compound  space group  system  functional  volume per atom [A^3/atom]  measured
chalcopyrite MgSiP2  I-42d  -0.8% uniaxial strain along [001]  MACE-MPA-0 (machine-learned potential)  21.1  unstrained MgSiP2 (I-42d): volume = 20.65 Å³/atom (diffraction)